| compound | space group | theory | remark | enthalpy of formation [eV per atom] | measured |
|---|---|---|---|---|---|
| monoclinic K2MgGeS4 | C2, #5 | HSE06 | - | -1.15 | - |
| triclinic ordered Zr0.5Ti0.5SnS2Se2 | P-1, #2 | PET-OMAD-S (machine-learned potential) | doubtful: it includes the strain energy of another functional's geometry | -0.82 | - |
| orthorhombic tantalum niobium carbide TaNbC | Pmc2_1, #26 | vdW-DF3-opt1 | - | -0.61 | - |
| orthorhombic palladium nickel boride PdNi2B | Cmcm, #63 | r²SCAN | - | -0.20 | - |
| monoclinic silver indium telluride AgInTe2 | P2_1, #4 | LDA | doubtful: it includes the strain energy of another functional's geometry | -0.06 | AgInTe2 (I-42d): formation enthalpy -115.1 kJ/mol (powder, 298 K, solid-state EMF at 420-489 K) |
| cubic rubidium cadmium nickel fluoride Rb2CdNiF6 | Fm-3m, #225 | PBEsol | not the ground state | -2.29 | - |
| monoclinic cesium potassium gold carbide Cs2KAu3C6 | C2/m, #12 | r²SCAN | - | 0.07 | - |
| trigonal Sc3HfC2Sb2 | P3m1, #156 | r²SCAN+SOC | doubtful: it includes the strain energy of another functional's geometry | -0.90 | - |
| tetragonal intermetallic V4MnAl | P4/mmm, #123 | PET-OMat-S (machine-learned potential) | - | -0.14 | - |
| ErPd2Si2 | I4/mmm | r²SCAN | - | -0.97 | - |
| monoclinic strontium lithium bismuth telluride SrLiBiTe3 | P2_1/m, #11 | WC | doubtful: it includes the strain energy of another functional's geometry | -0.92 | - |
| monoclinic intermetallic TiNbCo16 | C2/m, #12 | MACE-MPA-0 (machine-learned potential) | - | -0.04 | - |
| monoclinic intermetallic CoNi2Al4 | C2/m, #12 | MACE-MPA-0 (machine-learned potential) | - | -0.48 | - |
| cubic intermetallic Zr4Ag3Pd5Sn4 | P-43m, #215 | HSE06 | - | -0.63 | - |
| Lu2Ni2Sn | P4/mbm | HSE06 | doubtful: it includes the strain energy of another functional's geometry | -0.65 | - |
| trigonal RaPbTeO6 | P312, #149 | r²SCAN | - | -1.62 | - |
| orthorhombic Ag2SbTe2Se | Cmc2_1, #36 | r²SCAN-L | doubtful: it includes the strain energy of another functional's geometry | -0.05 | - |
| tetragonal intermetallic YIr4Ga6 | I-42m, #121 | r²SCAN | - | -0.58 | - |
| tetragonal intermetallic Pt5PdZn4 | P4/mmm, #123 | BEEF-vdW | doubtful: it includes the strain energy of another functional's geometry | -0.43 | - |
| Rb2CuAgHfTe4 | C222 | PET-OMat-S (machine-learned potential) | - | -0.75 | - |
| Sr6SiSn2 | P-62m | r²SCAN+D3(BJ)+SOC | doubtful: it includes the strain energy of another functional's geometry | -0.64 | - |
| Ba4Mg3ZnGe4 | Imm2 | r²SCAN+D3(BJ)-ATM | doubtful: it includes the strain energy of another functional's geometry | -0.56 | - |
| rhombohedral barium vanadium fluoride BaVF6 | R-3m, #166 | HSE06 | - | -3.55 | - |
| tetragonal intermetallic LaScIn | P4/nmm, #129 | r²SCAN | - | -0.45 | - |